{"formula": "InBaLiCl6", "sg": "P312", "xc": "r2SCAN meta-GGA", "cell volume per atom [Å^3/atom]": 28.1}
{"formula": "Pd3Ca2Sb2", "sg": "C2/m", "xc": "PET-MAD-S 1.6 (machine-learned potential)", "cell volume per atom [Å^3/atom]": 21.7}
{"formula": "Ga6In6As11P", "sg": "Amm2", "xc": "DFT (PBEsol)", "cell volume per atom [Å^3/atom]": 26.4}
{"formula": "TiPo", "sg": "P63/mmc", "xc": "DFT (PBEsol)", "cell volume per atom [Å^3/atom]": 22.6, "experiment": "volume = 22.66 Å³/atom (diffraction)"}
{"formula": "Ga2Sc6O", "sg": "Fm-3m", "xc": "WC", "cell volume per atom [Å^3/atom]": 18.0}
{"formula": "CuO", "sg": "P42/mmc", "xc": "N12", "cell volume per atom [Å^3/atom]": 10.7, "experiment": "CuO (C2/c): volume = 9.85 Å³/atom (diffraction)"}
{"formula": "CoMn4Ti5", "sg": "P4/mmm", "xc": "r2SCAN meta-GGA", "remark": "doubtful", "cell volume per atom [Å^3/atom]": 13.4}
{"formula": "K2Li2TiS4", "sg": "P1", "xc": "DFT-LDA", "cell volume per atom [Å^3/atom]": 21.8}
{"formula": "Al3MgSrSi", "sg": "P3m1", "xc": "r2SCAN meta-GGA", "cell volume per atom [Å^3/atom]": 21.5}
{"formula": "GaTi2", "sg": "Cmcm", "xc": "PET-OMat-S (machine-learned potential)", "cell volume per atom [Å^3/atom]": 16.3, "experiment": "GaTi2 (P63/mmc): volume = 16.15 Å³/atom (diffraction)"}
{"formula": "Al3CuPt4", "sg": "Fmmm", "xc": "DFT (PBEsol)", "remark": "doubtful: it relaxed to a cell whose proportions differ from the given one's by over 8%", "cell volume per atom [Å^3/atom]": 13.9}
{"formula": "Zn3MgTe4", "sg": "P3m1", "xc": "r2SCAN meta-GGA", "cell volume per atom [Å^3/atom]": 29.8}
{"formula": "Ni3Pt", "sg": "R-3m", "xc": "r2SCAN meta-GGA", "cell volume per atom [Å^3/atom]": 11.9}
{"formula": "γ-Si3N4", "sg": "Fd-3m", "xc": "PET-OMAD-S+D3(BJ) (machine-learned potential)", "cell volume per atom [Å^3/atom]": 8.2, "experiment": "Si3N4 (P63/m): volume = 10.39 Å³/atom (150 K, diffraction)"}
{"formula": "W5Nb2", "sg": "R-3m", "xc": "SevenNet-0 (machine-learned potential)", "cell volume per atom [Å^3/atom]": 16.7}
{"formula": "SnIrBaGe", "sg": "P4/nmm", "xc": "DFT (PBEsol)", "cell volume per atom [Å^3/atom]": 26.1}
{"formula": "Co2YbSi2", "sg": "Fmmm", "xc": "MACE-MPA-0 (machine-learned potential)", "cell volume per atom [Å^3/atom]": 14.8}
{"formula": "In5Hf3", "sg": "Cmmm", "xc": "PET-OMAD-S (machine-learned potential)", "cell volume per atom [Å^3/atom]": 21.2}
{"formula": "Ga2SbS4", "sg": "I4/m", "xc": "MACE-MPA-0 (machine-learned potential)", "cell volume per atom [Å^3/atom]": 25.5}
{"formula": "SrCa2Zn5Ga4", "sg": "C2", "xc": "HSE06 hybrid DFT", "cell volume per atom [Å^3/atom]": 20.0}
{"formula": "Ir5Co3Ru4", "sg": "C2", "xc": "MACE-MPA-0 (machine-learned potential)", "cell volume per atom [Å^3/atom]": 13.5}
{"formula": "LiZrCu4", "sg": "F-43m", "xc": "MACE-MPA-0 (machine-learned potential)", "cell volume per atom [Å^3/atom]": 14.2}
{"formula": "Au5Co", "sg": "P4/mmm", "xc": "EAM (force field)", "cell volume per atom [Å^3/atom]": 16.0}
{"formula": "In4B4P2Sb3As3", "sg": "Fmm2", "xc": "DFT (PBEsol)", "cell volume per atom [Å^3/atom]": 21.3}
{"formula": "W6Ta", "sg": "I4/mmm", "xc": "PET-OMAD-S (machine-learned potential)", "cell volume per atom [Å^3/atom]": 15.9}
{"formula": "Ag3Cd", "sg": "Pm-3m", "xc": "r2SCAN meta-GGA", "cell volume per atom [Å^3/atom]": 18.0}
{"formula": "SnAs2Te4", "sg": "C2/m", "xc": "r2SCAN+rVV10", "cell volume per atom [Å^3/atom]": 29.2}
{"formula": "Al18Ni3Ti2Ta", "sg": "C2", "xc": "EAM (force field)", "cell volume per atom [Å^3/atom]": 16.1}
{"formula": "MoNb", "sg": "Fd-3m", "xc": "DFT (PBEsol)", "cell volume per atom [Å^3/atom]": 16.3}
{"formula": "Cd5ZnS2SeTe3", "sg": "Cm", "xc": "Stillinger-Weber (force field)", "cell volume per atom [Å^3/atom]": 28.7}
{"formula": "Al4Ni3Ru", "sg": "P4/mmm", "xc": "r2SCAN+rVV10", "cell volume per atom [Å^3/atom]": 12.1}
{"formula": "Sc6As2SeS", "sg": "Pm", "xc": "PET-MAD-S 1.6 (machine-learned potential)", "cell volume per atom [Å^3/atom]": 21.1}